According to r2SCAN+U, MoO3 in R3 has a volume of 17.2 Å³/atom. As measured, MoO3 (Pnma) has a volume of 12.69 Å³/atom (diffraction).
According to r2SCAN meta-GGA, NiAs-type BiPt has a volume of 23.0 Å³/atom. In experiments on it, the volume is 22.13 Å³/atom (diffraction).
At the r2SCAN+rVV10 level, Bi₈Se₉ in R3̄m, #166 shows a volume of 29.8 Å³/atom.
According to r2SCAN meta-GGA, AuTaO4 in P2/c has a volume of 12.6 Å³/atom.
According to DFT (PBEsol), Ti₉Li₂N₁₂ in C2/m, #12 has a volume of 9.9 Å³/atom.
According to DFT-LDA, Zn₆Pd₃₈As in Amm2, #38 has a volume of 14.1 Å³/atom.
At the r2SCAN meta-GGA level, KMg₂RhSb₃O₁₂H in P1̄, #2 shows a volume of 12.2 Å³/atom.
According to r2SCAN-L, Ga₂Rh₃Ti in P4/nmm, #129 has a volume of 14.1 Å³/atom.
At the r2SCAN+rVV10 level, Si₂OCl₆ in C2/c, #15 shows a volume of 26.8 Å³/atom.
According to r2SCAN meta-GGA, Cu3AuH in Pm-3m has a volume of 10.9 Å³/atom.
According to r2SCAN meta-GGA, LiBC₇ in Pmmm, #47 has a volume of 9.4 Å³/atom.
According to r2SCAN+rVV10, AlB2-type ThSi₂ has a volume of 20.3 Å³/atom. As measured, ThSi2 (P6/mmm) has a volume of 19.35 Å³/atom (diffraction).